Computed values

## Eu3PBi (P-6m2)
PET-OMat-S (machine-learned potential) results
enthalpy of formation: -0.76 eV per atom

## hexagonal RbF (P63/mmc)
GW (G₀W₀@PBE) results
calculated smallest valence-to-conduction band gap at the same k-point: 8.234 eV
measured: RbF (Fm-3m): band gap 10.3 eV

## orthorhombic Cr2TaNbO8 (Amm2)
PBE+U results
a: 6.207 Å
cell length b: 6.547 Å
c lattice constant: 6.699 Å

## tetragonal HfZrO4 (P-4m2), +4.5% shear strain between [001] and [110]
DFT-PBEsol results
remark: without LO-TO splitting
highest optical phonon frequency at Γ: 658 cm-1

## tetragonal Ba2FeTaO6 (P4/mmm), -1.2% uniaxial strain along [100]
MACE-MPA-0 (machine-learned potential) results
remark: not the ground state
average volume per atom: 13.9 Å3/atom

## monoclinic Au2PdNiSi4 (Pm)
MACE-MPA-0 (machine-learned potential) results
enthalpy of formation: -0.18 eV per atom

## hexagonal SnMoS4 (P-6m2)
rev-vdW-DF2 results
enthalpy of formation: -0.53 eV per atom

## zinc-blende GaN
DFT-r2SCAN results
incompressibility: 199 GPa
measured: GaN (wurtzite, P63mc): bulk modulus 195 GPa